Calculated properties

Within DFT-HSE06, a sheet of Zn3GeSSe2Te is found to have a computed min. direct gap of 2.084 eV.
ordered Sn0.25Ge0.125Si0.625 (Cm, #8) (+2% uniaxial strain along [100], other dimensions held) was studied in LAK, where its computed min. direct gap equals 0.264 eV.
Within HSE06@PBE, ordered SnS1.25Se0.75 (R3m, #160) (+1.6% biaxial strain in the (0001) plane) is found to have a computed min. direct gap of 1.387 eV. When unstrained SnS1.25Se0.75 (alloy, P-3m1) is measured, the optical gap is 1.71 eV (300 K, piezoreflectance).
Mg4SSe3 (Pm) (-3.6% uniaxial strain along [001]) was studied in HSE06@PBE, where its computed min. direct gap equals 3.641 eV.
Hf2GeSiO8 (Pm, #6) (+3% shear strain between [001] and [010]) was studied in HSE06@PBE, where its computed min. direct gap equals 4.462 eV.
Within HSE06@PBE, Na2O (P63/mmc) is found to have a computed min. direct gap of 2.994 eV.
Within HSE06@PBE, rock-salt GaN (Fm-3m) is found to have a computed min. direct gap of 3.394 eV. In experiments on GaN (P63mc), the band gap is 3.39 eV (300 K).
Within DFT-HSE06, rutile SnO2 (-1.5% uniaxial strain along [100]) is found to have a computed min. direct gap of 2.875 eV. As measured, SnO2 (P42/mnm) has a band gap of 3.6 eV (n-type).